Computed values

## cubic CsTlCl3 (Fm-3m, cubic)
HSE06@PBE results
computed band gap: 1.00 eV
expt.: CsTlCl3 (perovskite): optical gap = 2.5 eV (approximate value)

## ordered Ga0.75Al0.25N (Pm, monoclinic)
DFT (PBE) results
computed band gap: 2.42 eV
expt.: Ga0.75Al0.25N (alloy, P63mc): band gap = 3.95 eV (film, 106 nm, 300 K, spectroscopic ellipsometry)